Crystal, Symmetry, System, expt., Functional, Remark, Theoretical energy gap [eV]
Cu2LiScF6, "Fm-3m, #225", at p = 6 GPa, -, HSE03, -, 2.29
InP2N3, "P6/mmm, #191", -, -, LDA, -, 0.00
hexagonal La2O3, P-3m1, +2% uniaxial strain along [11-20], unstrained La2O3 (P-3m1): band gap = 5.4 eV, GW (G0W0@PBE), -, 5.08
Ca4SbNbS8, "C2/m, #12", -, -, GGA-PBE, -, 0.00
Zn2SSe, "R3m, #160", at p = 3 GPa, -, GLLB-SC, -, 2.65
PbBiO2Cl, Cmcm, -1% biaxial strain in the (100) plane, "PbBiO2Cl (Cmcm): optical gap = 2.45 eV (at an unstated temperature, by diffuse reflectance, on a powder)", HSE06@PBE, -, 2.90
PbSi5N8, "I-4, #82", -, -, HSE06@PBE, -, 3.51
PbSi2S, "Cm, #8", -, -, LDA, -, 0.00
Mg2STe, P4/mmm, -, -, HSE03, -, 1.55
PbGe2C, "R3m, #160", -, -, AM05, -, 0.00
CSiO4, "P-3m1, #164", -, -, RPBE, -, 1.41
SrTiO3, Amm2, at 4.5 GPa, "SrTiO3 (Pm-3m) at ambient pressure: band gap = 3.2 eV (powder, photoelectrochemical photocurrent spectrum)", r²SCAN, -, 2.47
Ti2AuCuSi4, P-4m2, -, -, r²SCAN, -, 0.00
Sn2Ge2Se5S3, -, "two-dimensional (2D) nanosheet, biaxial strain ε∥ = -1.2%", -, HSE06@PBE, "doubtful: the step to a band edge, which was taken from another method's bands, may not hold here", 0.92
CuSn2ZnO4, "P4mm, #99", at p = 2 GPa, -, optB86b-vdW, -, 0.00
Pt4GeSi3, "P2_1, #4", -, -, r²SCAN, -, 0.00